Calculated properties

V2CdTe4 (space group C2/m, #12), at the lattice parameters of MgV2Te4 / HSE12 / calculated energy band gap: 0.00 eV
Ga6Si5 (space group R-3c, #167), at the lattice parameters of Al6Si5 / HSE06 hybrid DFT / calculated energy band gap: 0.67 eV
AuRu (space group P4/nmm, #129) / HSE06 hybrid DFT / calculated energy band gap: 0.00 eV
Ba4N2HCl (space group R-3m, #166) / HSE06 hybrid DFT / calculated energy band gap: 1.99 eV
ZnCuPtTa (space group F-43m, #216) / GAM / calculated energy band gap: 0.00 eV
Cu3SbS4 (space group P-43m, #215), uniaxial strain ε = -1.2% along [111] / v2-sregTM / calculated energy band gap: 0.00 eV; vs measured: unstrained Cu3SbS4 (famatinite, I-42m): band gap = 0.74 eV (298 K)
SnRh3 (space group Pm-3m, #221) / WC / calculated energy band gap: 0.00 eV
TiSnO4 (space group I-4m2), 1 + 1 superlattice / r2SCAN0 / calculated energy band gap: 5.02 eV
TiSnO3 (space group P21/m, #11), under biaxial strain of +2.4% in the (010) plane, other dimensions fixed / r2SCAN+rVV10 / calculated energy band gap: 2.37 eV; vs measured: unstrained TiSnO3 (R-3): band gap = 1.82 eV (powder, diffuse reflectance)
ordered Cs0.5K0.25Rb0.25AuSe (space group Imm2, #44), uniaxial strain ε = +2% along [100] / HISS / calculated energy band gap: 2.88 eV
BiLuO3 (space group R-3, #148) / PBE0 / calculated energy band gap: 4.38 eV
Mo5V3 (space group P4/mmm, #123) / r2SCAN meta-GGA / calculated energy band gap: 0.00 eV
Sn3Ga3AuCu2Zr3 (space group P-1, #2) / DFT-LDA / calculated energy band gap: 0.00 eV
Nb3Ta2HfC6 (space group P4/mmm, #123) / HSE06 hybrid DFT / calculated energy band gap: 0.00 eV
Bi3Mg2As (space group C2, #5) / HSE06 hybrid DFT / calculated energy band gap: 0.61 eV
HfAuCu4 (space group F-43m), at 2 GPa / WC / calculated energy band gap: 0.00 eV
ordered CsNa1.5Li0.5As (space group Pm, #6) / DFT (PBEsol) / calculated energy band gap: 0.27 eV
V4Hf (space group C2/m, #12), at the lattice parameters of HfNb4 / rev-vdW-DF2 / calculated energy band gap: 0.00 eV
YKS2 (space group P63/mmc, #194) / vdW-DF-cx / calculated energy band gap: 2.28 eV; vs measured: YKS2 (R-3m): optical gap = 4.01 eV (at room temperature, from photoluminescence excitation spectra, on an Eu-doped single crystal)
Hg3Cd3Se2Te4 (space group C222, #21) / PBE0 / calculated energy band gap: 1.16 eV
Li6Au2IBr3 (space group C2) / HSE06 hybrid DFT / calculated energy band gap: 2.65 eV
indium monosulfide (space group Pnnm, #58), under biaxial strain of -3.6% in the (100) plane / r2SCANh (remark: doubtful: the result may owe much to the strain of another method's geometry) / calculated energy band gap: 2.84 eV; vs measured: unstrained InS (β, orthorhombic, Pnnm): band gap = 2.07 eV (indirect)
BiZn3ClI2 (space group Pm, #6) / HSE06 hybrid DFT / calculated energy band gap: 0.80 eV
ordered Cd0.5Zn0.5S0.75Te0.25 (space group P3m1, #156) / r2SCAN+SOC / calculated energy band gap: 0.00 eV